Computed values

Cs-I by PBE+SOC => V/N 83.0 Å^3/atom [observed: volume = 110.45 Å³/atom (5 K, diffraction)]
In2NP (P3m1) by DFT (PBEsol) => V/N 20.1 Å^3/atom
ZnBe3O3Se (Pm), +0.75% axial strain in the [100] direction by DFT (PBEsol) => V/N 10.9 Å^3/atom
tungsten molybdenum carbide WMoC2 (Pmm2) by SevenNet-l3i5 (machine-learned potential) => V/N 10.6 Å^3/atom
scandium indium gallium oxide Sc2InGaO6 (R3), biaxially strained by -0.75% in the (10-10) plane by DFT (PBE) => V/N 11.7 Å^3/atom
silver tantalum niobium oxide Ag2TaNbO6 (R3), at a pressure of 6 GPa by DFT (PBEsol) => V/N 11.6 Å^3/atom
Ca6As3Br2Cl (P31m) by PBE+D3(BJ) => V/N 30.2 Å^3/atom
In3AlO6 (R3), -1.6% uniaxial strain along [0001] by SevenNet-l3i5 (machine-learned potential) => V/N 11.8 Å^3/atom
ilmenite-type MnMgO3 by DFT (PBEsol) => V/N 9.6 Å^3/atom
BaMg2Sb2 (P-3m1) by DFT (r2SCAN) => V/N 32.7 Å^3/atom [observed: volume = 31.92 Å³/atom (diffraction)]
nickel oxide NiO (R-3m) by PBE+U => V/N 9.6 Å^3/atom [observed: NiO (Fm-3m): volume = 9.11 Å³/atom (diffraction)]
Cd2SeTe (R3m) by r2SCAN+D3(BJ) => V/N 31.3 Å^3/atom